{"compound": "4Hb-tantalum diselenide", "space_group": "P63/mmc", "system": "(10-10)-plane biaxial strain: -2.4%", "experiment": "unstrained TaSe2 (P63/mmc): volume 21.75 Å³/atom (diffraction)", "method": "r2SCAN+D3(BJ)", "volume [Å³ per atom]": 21.0}
{"compound": "SnPdSc", "space_group": "P-62m", "system": "uniaxially strained by -2% along [0001]", "method": "PET-OMat-S (machine-learned potential)", "volume [Å³ per atom]": 19.7}
{"compound": "LiO", "space_group": "Fm-3m", "experiment": "LiO (P63/mmc): volume 8.47 Å³/atom (diffraction)", "method": "r2SCAN", "volume [Å³ per atom]": 7.9}
{"compound": "TiRb2ClBr5", "space_group": "I4mm", "method": "PBEsol", "volume [Å³ per atom]": 30.6}
{"compound": "L10 RhV", "experiment": "volume 13.58 Å³/atom (diffraction)", "method": "r2SCAN", "volume [Å³ per atom]": 13.4}
{"compound": "YSc3N2", "space_group": "P63/mmc", "system": "at 8 GPa", "method": "PET-OMat-S (machine-learned potential)", "volume [Å³ per atom]": 15.7}
{"compound": "SnCu2Te3", "space_group": "Cc", "system": "uniaxially strained by -2% along [001]", "method": "PET-OMat-S (machine-learned potential)", "volume [Å³ per atom]": 29.2}
{"compound": "ZnAg2Ti2F14", "space_group": "C2/m", "method": "HSE06", "volume [Å³ per atom]": 13.4}